Simulation summary

CuCNS (P63mc); WC; ΔHf 0.17 eV per atom
In3GaAs3Sb (Pm), on the lattice of In3GaP3Sb; DFT-r2SCAN; ⟨dNN⟩ 2.523 Å; ⟨d⟩ from the As site to its 4 NNs 2.558 Å
Ag2RhO2F (P-3m1); B3LYP; calculated Eg (direct) 1.532 eV
Sc2RuCo (Fm-3m); vdW-DF-C09; D(E) averaged from about 0.2 eV below to about 0.2 eV above EF 0.611 states/eV per atom; average band velocity magnitude at EF 5.324 10⁵ m/s
YIr2GeP (I4mm); DFT-HSE06; calculated E_gap 0.00 eV
CsKAg2O4 (C2), -3% biaxial strain in the (001) plane; DFT-r2SCAN; cell volume per atom 21.7 Å³ per atom
NaLi2BrI2 (I4/mmm), at 4 GPa; r2SCAN+D3(BJ); cell volume per atom 23.0 Å³ per atom
BeZnGe2Sb4 (I-4); DFT-r2SCAN; cell volume per atom 26.9 Å³ per atom
BeCu2Br2Cl2 (Fmm2); r2SCAN+D4 (remark: doubtful: it includes the strain energy of another functional's geometry); ΔHf -0.94 eV per atom
Ta (Im-3m), -0.5% biaxial strain in the (111) plane; DFT (LDA); cell volume per atom 17.1 Å³ per atom; vs expt.: unstrained Ta (Im-3m): volume = 18.01 Å³/atom (diffraction)
PbSnSeTe (Amm2), +2% biaxial strain in the (010) plane; rev-vdW-DF2; E_strained − E_unstrained 3.421 meV per atom; average in-plane stress (tensile positive) 0.972 GPa
ZrZnIn2 (P4/mmm); DFT-PBEsol; θD^el 321.0 K
Nb2Pd3Pt3 (C222); BEEF-vdW; ΔHf -0.52 eV per atom
RuRhZnSn (F-43m); HSEsol (remark: doubtful: differences from other cells or methods may come from unequal k-meshes, smearings or other settings); minimum optical phonon frequency ω_min at the Γ point (imaginary modes negative) 193.4 cm-1
In4GaP4Sb (Imm2); DFT-r2SCAN; ΔHf -0.32 eV per atom
NbW6 (R-3m); DFT-r2SCAN; D(E) averaged from about 0.2 eV below to about 0.2 eV above EF 0.378 states/eV per atom